{"formula": "In(OH)3", "sg": "R-3", "xc": "HSE06 hybrid DFT", "volume [Å³/atom]": 9.1}
{"formula": "SmCrO3", "sg": "Pnma", "xc": "AM05", "volume [Å³/atom]": 11.0, "experiment": "SmCrO3 (Pm-3m): volume 11.50 Å³/atom (diffraction)"}
{"formula": "A15 Mo3Ga", "sg": "Pm-3n", "xc": "OFR2", "volume [Å³/atom]": 14.9, "experiment": "volume 15.05 Å³/atom (2 K, diffraction)"}
{"formula": "SrHfO3 (strontium hafnium oxide)", "sg": "Pnma", "xc": "BLYP", "volume [Å³/atom]": 14.3}
{"formula": "Cu3Au-type CrPt3", "xc": "DFT-LDA", "volume [Å³/atom]": 14.1, "experiment": "volume 14.52 Å³/atom (diffraction)"}
{"formula": "A15 V3Ir", "xc": "SCAN", "volume [Å³/atom]": 13.3, "experiment": "volume 13.70 Å³/atom (diffraction)"}
{"formula": "B1 ScN", "xc": "PET-OMat (a learned potential that was trained on PBE), at its own relaxed structure and not DFT's", "volume [Å³/atom]": 11.5, "experiment": "volume 10.94 Å³/atom (diffraction)"}
{"formula": "double perovskite Ca3WO6", "xc": "r2SCANh", "volume [Å³/atom]": 12.8, "experiment": "volume 12.91 Å³/atom (diffraction)"}
{"formula": "Ti5Ge3 (titanium germanide)", "sg": "P6_3/mcm", "xc": "PET-MAD (a learned potential that was trained on r2SCAN), at its own relaxed structure and not DFT's", "volume [Å³/atom]": 16.1, "experiment": "volume 16.06 Å³/atom (diffraction)"}
{"formula": "chalcopyrite CdGeAs2", "xc": "DFT (PBEsol)", "volume [Å³/atom]": 25.0}
{"formula": "hexagonal MnPtGa", "sg": "P6_3/mmc", "xc": "vdW-DF3-opt2", "volume [Å³/atom]": 14.7, "experiment": "volume 15.08 Å³/atom (diffraction)"}
{"formula": "intermetallic Lu5In3", "sg": "P6_3/mcm", "xc": "RPBE", "volume [Å³/atom]": 28.2}
{"formula": "ZnTe", "sg": "F-43m", "xc": "MS2", "volume [Å³/atom]": 27.9, "experiment": "volume 28.08 Å³/atom (diffraction)"}
{"formula": "GdAlO3 perovskite", "sg": "Pnma", "xc": "PBE0", "volume [Å³/atom]": 10.3, "experiment": "volume 10.38 Å³/atom (295 K, diffraction)"}
{"formula": "orthorhombic SrPbO3", "xc": "DFT (PBEsol)", "volume [Å³/atom]": 14.7, "experiment": "volume 14.54 Å³/atom (diffraction)"}
{"formula": "zinc-blende ZnS", "xc": "PET-OMat (a learned potential that was trained on PBE), at its own relaxed structure and not DFT's", "volume [Å³/atom]": 20.2, "experiment": "volume 19.84 Å³/atom (diffraction)"}